Calculated properties

| Crystal | Space group | Functional | Result | experimental value |
|---|---|---|---|---|
| monoclinic Mn2VSbO6 | P21/c, #14 | r2SCAN+U | C46 -1.4 GPa | - |
| hexagonal TlScS2 | P63/mmc, #194 | GW (G0W0@r2SCAN) | calculated direct band gap 3.14 eV; quasiparticle renormalization factor Z at the VBM 0.77; Z factor at the conduction band edge 0.80; calculated band-gap energy (incl. SOC) 1.66 eV; calculated lowest direct energy gap with spin–orbit effects 3.12 eV | band gap = 1.51 eV (optical) |
| monoclinic Ge5F12 | P21/c, #14 | r²SCAN | electron effective mass m* 2.20 m_e | - |
| cubic Li2CaIn | Fm-3m, #225 | r²SCAN | ħω_p 4.22 eV; r.m.s. Fermi speed 4.70 ×10⁵ m/s; interconnect figure of merit ρλ 14.7 ×10⁻¹⁶ Ω m² | - |
| monoclinic Zr3Pd4Cu2 | C2/m, #12 | r²SCAN | 4d-projected electron count per Zr site in the occupied bands 3.0; normalized first moment of the occupied Zr 4d projected density of states about E_F -2.68 eV; 4d-projected electron count per Pd site in the occupied bands 9.2; normalized first moment of the occupied Pd 4d projected density of states about E_F -3.65 eV; 3d-projected electron count per Cu site in the occupied bands 9.7; normalized first moment of the occupied Cu 3d projected density of states about E_F -3.16 eV | - |
| monoclinic CaSn3S4 | Pm, #6 | r2SCAN+rVV10 | shortest Sn–S distance 2.60 Å; shortest Ca–S distance 2.78 Å | - |
| monoclinic SrHgBe2F8 | C2/m, #12 | r²SCAN | Bader volume averaged over Sr sites 17.3 Å^3; Bader volume averaged over Hg sites 18.2 Å^3; Bader volume averaged over Be sites 1.3 Å^3; Bader volume averaged over F sites 15.1 Å^3 | - |
| tetragonal NaCd2GaTe4 | I-42m, #121 | r2SCAN+rVV10 | enthalpy of formation -0.6 eV per atom | - |
| monoclinic CsCO2F | P21/m, #11 | r²SCAN | electron effective mass m* 0.61 m_e | - |
| rhombohedral Li2UZrO6 | R3, #146 | r²SCAN | convex hull distance ΔE_hull 48 meV atom⁻¹; cohesive energy per atom 6.25 eV per atom; mass per unit volume 6.18 g/cm3; formation energy with SOC -3.146 eV per atom | - |
| monoclinic Pt(NH3)2(OH)2Cl2 | P21/m, #11 | r2SCAN+rVV10 | m_e*[010] 1.5 m_e; electron eff. mass (11° off the (100) normal) 2.9 m_e; effective mass of electrons at an angle of 11° to the crystallographic c axis 4.5 m_e | - |
| monoclinic Sc4Ti2Si3N3 | C2/c, #15 | r²SCAN | (ρλ)_max (worst transport axis) 46.8 ×10⁻¹⁶ Ω m² | - |